## VBe15S16 [R3m]
r2SCAN meta-GGA results
theoretical electronic band gap: 0.8 eV

## Ti2Sc2O7 [C2/m]
r²SCAN+D4 results
density ρ: 3.46 g/cm3
energy above the lowest-energy combination of other phases: 15 meV per atom

## Cu2RhHf [F-43m], (111) slab
r²SCAN+rVV10 results
remark: perhaps lowered by a distortion
surface formation energy: 2.1 J m-2

## Pd4BaB [Pnma], (011) slab
r2SCAN meta-GGA results
surface formation energy: 1.0 J m-2

## U3LiO8 [Amm2], (010) slab
the study of adsorption in HSE06+D4 (starting from r²SCAN's structures) results
ΔE_ads(OH) at the HSE06-D4 level: -0.40 eV

## copper metaborate CuB2O4, neutral oxygen monovacancy
r²SCAN+U results
vacancy-induced Δμ_tot: -1.01 Bohr magnetons

## DyMg2In3 [P4/mmm]
r2SCAN meta-GGA results
remark: 4f moments left out
max. atomic moment: 0.21 Bohr magnetons
saturation magnetization: 0.03 T
magnitude of the spin polarization at the Fermi level: 12 %
min(E_non-FM) − EFM: 9 meV per magnetic atom

## vaterite-type gadolinium borate [C2/c]
r2SCAN meta-GGA results
remark: the magnetic order is undecided
total magnetic moment per atom: 0.0 μB per atom
experiment: saturation moment per atom = 1.32 μB (powder, 2 K, magnetisation saturated in 9 T)

## ZrGeO4 [I41/a], (001) surface
the study of adsorption in HSE06 (starting from r²SCAN's structures) results
HSE06 adsorption energy of CO: -0.53 eV

## Ga5Co6Cr [Cmmm]
r2SCAN meta-GGA results
total magnetic moment per atom: 0.0 μB per atom

## Nd2SiS [Cmcm], (010) slab
r2SCAN meta-GGA results
remark: on the Nd side of (010), C next to Nd, H to Nd and Si
CH4 dissociation barrier relative to the adsorbed molecule at the r2SCAN level: 1.22 eV
r2SCAN activation energy for CH4 dissociation from the gas phase: 1.11 eV
CH4 dissociated-state energy with the fragments next to each other (r2SCAN meta-GGA): 0.29 eV
DFT-r2SCAN transition-state energy for bond cleavage in CH4: 1.11 eV

## Hf3Os [Immm], (010) surface
r2SCAN meta-GGA results
surface formation energy: 1.9 J m-2

## ZnC4N2H14Br4 [P2_1/c]
r²SCAN+D4 results
elastic shear modulus: 9 GPa
modulus of elasticity in tension: 23 GPa

## Li2BaSnTe4 [I-42m]
r²SCAN+rVV10 results
elastic shear modulus: 14 GPa
modulus of elasticity in tension: 36 GPa

## Zr6ZnIn5 [Cmmm]
r2SCAN meta-GGA results
elastic shear modulus: 50 GPa
modulus of elasticity in tension: 128 GPa

## GaBe2Ti2 [Cmmm], (041) slab
r2SCAN meta-GGA results
WF: 4.3 eV